{"compound": "orthorhombic Al3GeV12", "space_group": "Pmmm, orthorhombic", "system": "neutral point defect Va_V (site 3 of 5), 32 atoms per supercell", "method": "r2SCAN meta-GGA", "near-Fermi-level density of states (DOS, window half-width ≈ 0.4 eV) [states/eV per atom]": 1.225}
{"compound": "cubic BeHg3S4", "space_group": "P-43m, cubic", "method": "MVS", "effective mass of electrons [m_0]": 0.18}
{"compound": "rhombohedral Al4C3", "system": "point defect Cl_C (6-fold site), 1 out of 21", "method": "PBEsol+D3(BJ)", "remark": "doubtful: it includes the strain energy of another functional's geometry", "substitutional energy [eV]": 2.86}
{"compound": "triclinic Te6TiZr", "space_group": "P-1, triclinic", "method": "PET-OMat-S (machine-learned potential)", "remark": "doubtful: it includes the strain energy of another functional's geometry", "ΔE_mix vs. P21/m ZrTe3 and P21/m TiTe3 [meV atom⁻¹]": 9.762}
{"compound": "Ni2Se3S", "space_group": "C2/m", "method": "r²SCAN+D3(BJ)", "lattice parameter a [angstrom]": 11.51, "unit cell dimension b [angstrom]": 3.491, "length of lattice vector c [angstrom]": 11.57, "density ρ [g/cm³]": 6.181, "mean distance to the closest neighbouring atom [angstrom]": 2.318, "lattice parameter β (conventional cell) [deg]": 116.8}
{"compound": "triclinic As2BiLa6P3", "space_group": "P-1, triclinic", "system": "neutral point defect As_i, 36-atom supercell, referenced to the pure elements", "method": "r²SCAN+D3(BJ)", "defect formation enthalpy ΔH_f [eV]": 1.43}
{"compound": "monoclinic Ba4ClIN2", "space_group": "C2/m, monoclinic", "method": "HSE06 hybrid DFT", "theoretical electronic band gap [eV]": 1.96}
{"compound": "tetragonal LiNaRaSe4Sn", "space_group": "I-4, tetragonal", "method": "MS-PBEl", "formation energy [eV atom⁻¹]": -1.19}
{"compound": "tetragonal InLu2Ni2(100) surface", "space_group": "P4/mbm, tetragonal", "system": "thickness t = 10.8 Å", "method": "optPBE-vdW", "remark": "doubtful: it includes the strain energy of another functional's geometry", "surface energy [J/m²]": 1.44}
{"compound": "tetragonal O4Rb2Te", "space_group": "I4/mmm, tetragonal", "system": "neutral point defect Va_Rb, 35 atoms per supercell", "method": "r²SCAN+D3(BJ)", "net magnetic moment of the simulation cell (spin only) [μ_B]": 1, "highest spin magnetic moment among all atomic sites [μ_B]": 0.065}
{"compound": "L12 NbRh3", "system": "point defect Ca_Nb, with 25% calcium", "method": "r²SCAN+SOC", "near-Fermi-level density of states (DOS, window half-width ≈ 0.4 eV) [states/eV per atom]": 0.787}
{"compound": "LaYSbBi", "space_group": "R3m", "system": "As substituting for Sb, 1 in 7", "method": "HSE06 hybrid DFT", "near-Fermi-level density of states (DOS, window half-width ≈ 0.4 eV) [states/eV per atom]": 0.113}
{"compound": "monoclinic Ga3GeY5", "space_group": "Cm, monoclinic", "method": "r2SCAN meta-GGA", "theoretical electronic band gap [eV]": 0.00}
{"compound": "BaTlO6I", "space_group": "P312", "system": "neutral Tl interstitial, 27-atom cell", "method": "r2SCAN meta-GGA", "remark": "doubtful", "theoretical largest spacing between adjacent energy levels near the Fermi level [eV]": 0.820}
{"compound": "tetragonal GaSc3Zn2(110) surface", "space_group": "P4/mmm, tetragonal", "system": "thickness t = 9.3 Å", "method": "vdW-DF3-opt1", "near-Fermi-level density of states (DOS, window half-width ≈ 0.2 eV) [states/eV per atom]": 1.128}
{"compound": "monoclinic Mg6SSe4Te", "space_group": "C2/m, monoclinic", "method": "r2SCAN meta-GGA", "polycrystalline shear wave velocity [km/s]": 3.289, "Θ_D (elastic) [K]": 393.4}
{"compound": "tetragonal Ge2PdRhSr", "space_group": "P4/nmm, tetragonal", "method": "r²SCAN+SOC", "near-Fermi-level density of states (DOS, window half-width ≈ 0.4 eV) [states/eV per atom]": 0.415}
{"compound": "BaAgF6", "space_group": "C2/m", "system": "(010) surface, 3.8 Å film", "method": "DFT (PBEsol)", "near-Fermi-level density of states (DOS, window half-width ≈ 0.2 eV) [states/eV per atom]": 0.351}
{"compound": "monoclinic Ge2Hf2Ni(010) surface", "space_group": "C2/m, monoclinic", "system": "thickness t = 5.9 Å", "method": "SG4", "near-Fermi-level density of states (DOS, window half-width ≈ 0.2 eV) [states/eV per atom]": 0.854}
{"compound": "CdHg2Se2Te", "space_group": "Cmc21", "system": "(110) surface, 6.6 Å film", "method": "HSE06 hybrid DFT", "CBM depth below vacuum [eV]": 3.95}
{"compound": "hexagonal FLaS(11-20) surface", "space_group": "P-6m2, hexagonal", "system": "thickness t = 8.2 Å", "method": "vdW-DF-cx", "IP [eV]": 5.43}
{"compound": "trigonal InSbSn(11-20) surface", "space_group": "P3m1, trigonal", "system": "thickness t = 8.6 Å", "method": "HISS+SOC", "remark": "doubtful", "near-Fermi-level density of states (DOS, window half-width ≈ 0.2 eV) [states/eV per atom]": 0.207}
{"compound": "Sc9Hf6As2N10", "space_group": "Cm", "system": "far pair", "method": "MACE-MPA-0 (machine-learned potential)", "E(pair) − E(isolated defects) [eV]": -0.661}
{"compound": "Fe2CoNi3", "space_group": "P-3m1", "system": "(10-10) surface, 4.3 Å film", "method": "r2SCAN meta-GGA", "near-Fermi-level density of states (DOS, window half-width ≈ 0.2 eV) [states/eV per atom]": 1.051, "degree of spin polarisation around E_F [%]": -71.61, "highest spin magnetic moment among all atomic sites [μ_B]": 3.055}
{"compound": "zeta-Cu10Sn3", "space_group": "P63/m, hexagonal", "system": "point defect Al_Sn, 1 out of 6", "method": "HSE06 hybrid DFT", "remark": "doubtful", "near-Fermi-level density of states (DOS, window half-width ≈ 0.4 eV) [states/eV per atom]": 0.177}
{"compound": "TaMn2Ga", "space_group": "P4/mmm", "method": "DFT (PBEsol)", "near-Fermi-level density of states (DOS, window half-width ≈ 0.4 eV) [states/eV per atom]": 0.705, "degree of spin polarisation around E_F [%]": -59.24, "highest spin magnetic moment among all atomic sites [μ_B]": 1.240}
{"compound": "orthorhombic As4K7Nb", "space_group": "Pmn21, orthorhombic", "system": "point defect Ca_K (3-fold site), 1 out of 14", "method": "r2SCAN meta-GGA", "net magnetic moment of the simulation cell (spin only) [μ_B]": 1, "highest spin magnetic moment among all atomic sites [μ_B]": 0.198}
{"compound": "tetragonal Ga3InN4", "space_group": "I-42m, tetragonal", "experiment": "In0.25Ga0.75N (alloy, wurtzite, P63mc): band gap 2.71 eV (film, spectroscopic ellipsometry)", "method": "HISS", "theoretical minimum direct band gap [eV]": 2.962}
{"compound": "cubic FeIr3", "space_group": "Pm-3m, cubic", "system": "point defect Sb_Fe, 1 out of 8", "method": "DFT-LDA", "remark": "doubtful", "near-Fermi-level density of states (DOS, window half-width ≈ 0.4 eV) [states/eV per atom]": 1.201, "degree of spin polarisation around E_F [%]": 12.26, "net magnetic moment of the simulation cell (spin only) [μ_B]": 10.84, "highest spin magnetic moment among all atomic sites [μ_B]": 2.290}
{"compound": "hexagonal Al3CeNi2", "space_group": "P6/mmm, hexagonal", "system": "point defect Lu_Ce, 1 out of 6", "method": "optB88-vdW", "near-Fermi-level density of states (DOS, window half-width ≈ 0.4 eV) [states/eV per atom]": 1.447}
{"compound": "orthorhombic Ge2STe", "space_group": "Pmc21, orthorhombic", "system": "nanosheet, layer count 4", "method": "HSE06 hybrid DFT", "remark": "doubtful: the result may have an error that comes from the set-up or the analysis", "effective mass of electrons [m_0]": 0.43}
{"compound": "HfZrSn2S8", "system": "(100) film, about 12 Å thick", "method": "DFT (PBEsol)", "IP [eV]": 5.98}